GGA-PBEsol predicts that GaN (F-43m) (on the lattice of FeN) (remark: doubtful; without LO-TO splitting) has a highest Γ-point phonon frequency of 723 cm⁻¹. Experimentally, unstrained GaN (P63mc) has a highest zone-centre phonon of 692 cm⁻¹ (300 K, inelastic x-ray scattering).

r²SCAN predicts that a 2D form of NbReS4 has an electron affinity of 4.5 eV.

GLLB-SC predicts that TlGeI3 (R3m, No. 160) (uniaxially strained by +0.8% along [0001]) has an orientationally averaged effective hole mass (harmonic average) of 0.232 m0.

GGA-PBEsol predicts that LaTeCl (P4/nmm, No. 129) (uniaxially strained by -2.4% along [110]) has a mean atomic volume of 27 Å³/atom.

GGA-PBE predicts that MgCuZn4O6 (P3m1, No. 156) has a ρ_calc of 5.024 g/cm3, a mean nearest-neighbour distance of 1.990 angstrom, an a-axis length of 3.279 angstrom, a c lattice constant of 15.81 angstrom and an average Cu-site bond length (4 nearest neighbors) of 1.995 angstrom.

r²SCAN gives FeCoO3 (R-3, No. 148) a total magnetic moment per atom of 0.2 μ_B/atom.

GGA-PBE gives PtPdSi (F-43m) (+1.5% biaxial strain in the (001) plane) a mean atomic volume of 16 Å³/atom.

MACE-MPA-0 (machine-learned potential) predicts that Ru7Ir3 (P3m1, No. 156) has a mean atomic volume of 14 Å³/atom.

PBE0 predicts that In3GaP2As2 (P3m1) has a calculated minimum direct energy gap of 1.319 eV.

GGA-PBE predicts that Ti3Ir3GeSi2 (P-62m, No. 189) has a N(E) within ~0.2 eV of E_F of 0.675 states/eV per atom.

GGA-PBE predicts that TiSn3O8 (Immm, No. 71) (uniaxially strained by -3% along [100]) has an a-axis length of 6.164 angstrom, a b-axis length of 6.829 angstrom, a c lattice constant of 6.842 angstrom, a ρ_calc of 6.135 g/cm3, a mean nearest-neighbour distance of 2.013 angstrom and a shortest Ti–neighbor distance in the first coordination shell of 1.960 angstrom.

rev-vdW-DF2 gives Sn3Pb3C4Ge2 (P3m1, No. 156) a N(E) within ~0.4 eV of E_F of 0.219 states/eV per atom.

MS2 gives cubic GaAs a B_0 of 74 GPa. In the lab, it shows a bulk modulus of 75.5 GPa (300 K, adiabatic).

revPBE+D3(BJ) predicts that Rb2PbSnI6 (P4/mmm, No. 123) has a mean atomic volume of 49 Å³/atom.

DFT-LDA predicts that trigonal Te (P3_121, No. 152) (at 1.5 GPa) (remark: without LO-TO splitting) has a highest Γ-point phonon frequency of 126 cm⁻¹. When Te (trigonal, P3121) at ambient pressure is measured, the highest zone-centre phonon is 140 cm⁻¹ (300 K, Raman scattering).

PW91 gives a 2D form of InS (biaxially strained in plane by +1%) (remark: doubtful) an effective mass of electrons of 0.45 m0.